DFT results

Crystal & Symmetry & Case & Theory & Result & experiment \\
\hline
AuCdGe8 & Cmmm & - & PET-OMat-S (machine-learned potential) & lowest zone-center optical phonon frequency (negative if imaginary) 45.27 cm-1 & - \\
Au2AgSb & P-6m2 & - & PBEsol & theoretical density 12.20 g cm⁻³; average nearest-neighbor distance at the 6-coordinate Sb site 2.807 angstrom & - \\
SnC$_{2}$O$_{6}$ & C2, No. 5 & - & PBEsol & volume per atom 9.9 Å³ per atom & - \\
HgLi$_{6}$Cl$_{8}$ & Fm-3m, No. 225 & - & HSE06@PBE & computed minimum vertical band gap 3.838 eV & - \\
Ni2GeSi & Pmm2 & +1% uniaxial strain along [100] & WC & volume per atom 12.2 Å³ per atom & - \\
VWCN & I-4m2, No. 119 & - & LAK & electronic density of states near the Fermi level (within about 0.2 eV) 0.644 states/eV per atom; spin polarization P close to the Fermi level 29.25 %; max. atomic spin moment m$_{s}$ 1.483 Bohr magnetons & - \\
Pt$_{2}$STe & - & 2D slab, ε$_{xx}$ = +1%, other strain components zero, x ∥ shortest lattice vector & PBEsol & ⟨d$_{NN}$⟩ 2.453 angstrom; vertical distance between the top and bottom atoms 3.836 angstrom; smallest first-neighbour distance of tellurium 2.579 angstrom; longest Te–neighbour distance in the first coordination sphere 2.580 angstrom & - \\
NaCl-type SnS & - & - & LAK & volume per atom 26.4 Å³ per atom & volume = 24.39 Å³/atom (diffraction) \\